First-principles data

Crystal & Space group & Case & Theory & Remark & Result & measured \\
\hline
SnCuF$_{6}$ & P-1, triclinic & -3% uniaxial strain along [010] & MN15 & - & magnetic moment 0.1 μ_B/atom & - \\
MgZnSi2As4 & I-4 & - & DFT (PBEsol) & - & elastic modulus C$_{13}$ 54.50 GPa; elastic modulus C$_{33}$ 92.29 GPa; elastic modulus C$_{44}$ 46.23 GPa; Poisson's ratio (Voigt–Reuss–Hill average) 0.286; longitudinal sound speed in the polycrystalline material 5.242 km s⁻¹; polycrystalline shear wave velocity 2.869 km s⁻¹ & - \\
K$_{2}$FrF$_{3}$ & P-3m1, trigonal & - & PBEsol+SOC & doubtful & harmonic average of the effective mass of holes over crystal directions 4.878 m_0 & - \\
La$_{4}$Se$_{3}$O$_{4}$ & Amm2, orthorhombic & -2.4% biaxial strain in the (010) plane & DFT (PBEsol) & - & cell volume per atom 20 A^3/atom & unstrained La4Se3O4 (Amm2): volume = 21.19 Å³/atom (diffraction) \\
AlGaInBAs$_{2}$N$_{2}$ & P1, triclinic & - & TASK & - & theoretical E$_{g}$ 0.3 eV & - \\
ZnCuPtHf & F-43m, cubic & on the lattice of TaPtCuZn & HSE06 hybrid DFT & - & lowest ω$_{opt}$(Γ) (< 0 if imaginary) 113.6 1/cm & - \\
Ni2AuGa & P4/mmm & -1.2% biaxial strain in the (001) plane & HSE06 hybrid DFT & - & DOS within ~0.2 eV of E$_{F}$ 0.184 states/eV per atom; Fermi-surface average of v$_{F}$ 4.171 10⁵ m/s; E$_{strained}$ − E$_{unstrained}$ 2.450 meV per atom; average in-plane normal stress (+ tensile, − compressive) -2.661 GPa & - \\
ZrHf$_{3}$Y$_{4}$As$_{4}$ & C2/m, monoclinic & - & DFT (PBEsol) & - & E$_{f}$ -1.0 eV/atom & - \\
BaSr2Sb2 & P-3m1 & - & DFT (PBEsol) & doubtful: two programs disagree under PBEsol & effective mass of electrons 0.54 m_0 & - \\
ZnAg$_{3}$ & P6$_{3}$/mmc, hexagonal & - & optPBE-vdW & - & cell volume per atom 17 A^3/atom & - \\
nickel diphosphide & Pnnm, orthorhombic & - & HSE06 hybrid DFT & - & DOS within ~0.2 eV of E$_{F}$ 0.128 states/eV per atom & - \\
BiNbO4 & P2/c & - & DFT (PBEsol) & - & harmonic average of the effective mass of holes over crystal directions 0.887 m_0; G$_{Hill}$ 55.54 GPa; polycrystalline Young's modulus (Hill) 146.6 GPa; Poisson's ratio (Voigt–Reuss–Hill average) 0.320; longitudinal sound speed in the polycrystalline material 5.202 km s⁻¹ & - \\
AuAlSe2 & P42/m & on the lattice of AgAlSe2 & r2SCAN meta-GGA & - & theoretical E$_{g}$ 3.1 eV & - \\
calcium silicon nitride & I-42d, tetragonal & at 15 GPa & r2SCAN meta-GGA & - & static k value 12 & - \\
Co$_{3}$ScB$_{2}$ & P6/mmm, hexagonal & +3% uniaxial strain along [11-20] & r2SCAN meta-GGA & - & cell volume per atom 10 A^3/atom & unstrained Co3ScB2 (P6/mmm): volume = 10.23 Å³/atom (diffraction) \\
Zn$_{2}$Ru$_{4}$TiGe & P4/mmm, tetragonal & - & HSEsol & - & theoretical E$_{g}$ 0.0 eV & - \\
Nb$_{2}$TaN & C2/m, monoclinic & - & HSE06 hybrid DFT & - & cell volume per atom 15 A^3/atom & - \\
MgSr$_{2}$TeO$_{6}$ & C2/m, monoclinic & - & DFT (PBEsol) & - & lowest ω$_{opt}$(Γ) (< 0 if imaginary) 50.32 1/cm & - \\
ZnBe$_{3}$SeTe$_{3}$ & Pm, monoclinic & -2% biaxial strain in the (100) plane & GFN1-xTB (tight binding) & without LO-TO splitting & highest Γ-point phonon frequency 678 1/cm & - \\
Ga$_{2}$InZr & I-4m2, tetragonal & on the lattice of ZrInAl2 & r2SCAN meta-GGA & - & mean NN distance 2.852 Å; average of the 12 shortest interatomic distances from the Ga site 3.007 Å & - \\
copper(II) selenite & P-1, triclinic & at 8 GPa & HSE06+D3(BJ) & not the ground state & magnetic moment 0.2 μ_B/atom & CuSeO3 (Pnma) at ambient pressure: saturation moment per atom = 0.14 μB (powder, magnetometry) \\
NiAu & Pm-3m, cubic & - & DFT (PBEsol) & - & DOS within ~0.2 eV of E$_{F}$ 1.284 states/eV per atom; Fermi-surface average of v$_{F}$ 2.679 10⁵ m/s & - \\
AlCuMo$_{2}$ & I4/mmm, tetragonal & on the lattice of V2CuAl & MS-B86bl & - & DOS within ~0.2 eV of E$_{F}$ 0.475 states/eV per atom; Fermi-surface average of v$_{F}$ 5.813 10⁵ m/s & - \\
SnIn$_{2}$GeTe$_{6}$ & P31m, trigonal & - & optB88-vdW & - & alloy formation enthalpy from the P-31m parent compounds InGeTe$_{3}$ and InSnTe$_{3}$ 1.939 meV per atom & - \\
GaLiGe & F-43m, cubic & - & OFR2 & - & theoretical E$_{g}$ 0.2 eV & - \\
copper thiophosphate & Pmn2$_{1}$, orthorhombic & -1% biaxial strain in the (010) plane & B3PW91 & - & theoretical minimum vertical band gap 2.751 eV & - \\
GaIn$_{2}$Ag$_{3}$Pd$_{3}$Pt$_{3}$ & Cmm2, orthorhombic & - & PET-MAD-S 1.6 (machine-learned potential) & - & cell volume per atom 16 A^3/atom & - \\
ZnHg$_{3}$S$_{3}$Se & P3m1, trigonal & - & DFT (PBEsol) & - & G$_{Hill}$ 16.82 GPa; polycrystalline Young's modulus (Hill) 46.10 GPa; elastic modulus C$_{11}$ 77.47 GPa; elastic modulus C$_{12}$ 47.65 GPa; elastic modulus C$_{13}$ 44.89 GPa; elastic modulus C$_{33}$ 108.6 GPa & - \\
ScLiC & F-43m, cubic & +2% uniaxial strain along [111] & DFT (PBEsol) & - & E$_{strained}$ − E$_{unstrained}$ 1.737 meV per atom; uniaxial stress (tension positive) 2.413 GPa & - \\
TiBaAs$_{2}$S$_{8}$ & P-3, trigonal & - & r2SCAN meta-GGA & - & E$_{f}$ -0.8 eV/atom & - \\
RuOF & P3m1, trigonal & - & HSE06 hybrid DFT & - & largest atomic spin magnetic moment 0.682 μB & - \\
Ga4GeP2Se & I-42m & - & DFT (PBEsol) & - & lowest ω$_{opt}$(Γ) (< 0 if imaginary) 79.37 1/cm & - \\